How well do first-principles methods describe C4H10O2SSn (Pnma)?

### Volume
| source | value | notes |
|---|---|---|
| measured | 10.96 Å³/atom | 293 K, diffraction |
| r2SCAN+rVV10 | 10.76 Å³/atom | calculated |